Simulation summary

LaZn₂GeO (space group Cmcm), lattice fixed to that of LaZn₂GeC by vdW-DF-cx → average DOS within approximately ±0.2 eV of the Fermi level 0.457 states/eV per atom
ZnSnGePAs (space group P1), ε_biax = -1% in the (001) plane by r²SCAN → V/N 21.6 Å^3/atom
Ti6IrCu (space group Pm-3) by GGA-PBEsol → V/N 15.1 Å^3/atom
Sr₄Hf₄O₁₁ (space group Amm2), lattice fixed to that of Sr₄Ti₄O₁₁ by v2-sregTM → theoretical band gap 0.93 eV
Co₃Pd₂ (space group P4/mmm), lattice fixed to that of Co₃Ni₂ by GGA-PBEsol → magnetic moment per atom 1.13 μB per atom
FeIn₃ (space group P4₂/mnm), lattice fixed to that of RuIn₃ by r²SCAN → elastic stiffness coefficient c13 40.28 GPa, elastic stiffness coefficient c33 67.43 GPa, elastic stiffness coefficient c44 33.44 GPa, maximum local spin moment 2.479 μB, Poisson's ratio (Voigt–Reuss–Hill average) 0.275, longitudinal acoustic velocity (polycrystalline average) 3.296 km s⁻¹
CoTi₃Cu₄ (space group P4mm) by MACE-MPA-0 (machine-learned potential) → ΔE_f -0.08 eV/atom
TaSb₂BiO₁₀ (space group Cm), P = 8 GPa by HSE06@PBE → theoretical lowest direct bandgap 2.262 eV
Li₃Cu₇ (space group C2/m), lattice fixed to that of Au₃Cu₇ by r²SCAN → mean nearest-neighbour (NN) spacing 2.590 Å, ⟨d_NN⟩ (Li site, 12-fold coordination) 2.679 Å
bismuth (space group Pnma), initial space group P21/m by PBEsol+D3 → energy relative to the Pnma phase 0.00 meV/atom
V₂W₄C₃N₃ (space group P3m1) by PBEsol+SOC → average DOS within approximately ±0.4 eV of the Fermi level 0.312 states/eV per atom
Au₃Cu₃Ga₂ (space group Pmmm) by PET-OMat-S (machine-learned potential) → Hill shear modulus 19.95 GPa, E_VRH 56.67 GPa, Poisson's ratio (Voigt–Reuss–Hill average) 0.421, longitudinal acoustic velocity (polycrystalline average) 3.401 km s⁻¹, transverse sound velocity v_t of the polycrystalline aggregate 1.259 km s⁻¹, θ_D from the mean sound velocity 171.8 K
CaCu₃Si₂ (space group C2/m) by vdW-DF-cx → average DOS within approximately ±0.4 eV of the Fermi level 0.398 states/eV per atom
beta-silver gallium oxide by HSE → theoretical lowest direct bandgap 1.925 eV, median optical excitation energy 8.907 eV; vs experimental value: band gap 2.2 eV (powder)
NbW₃SSe₇ (space group P3m1) by HSE06+D3(BJ) → theoretical band gap 0.00 eV
SbAl₃N₂P₂ (space group P3m1) by OFR2 → V/N 15.6 Å^3/atom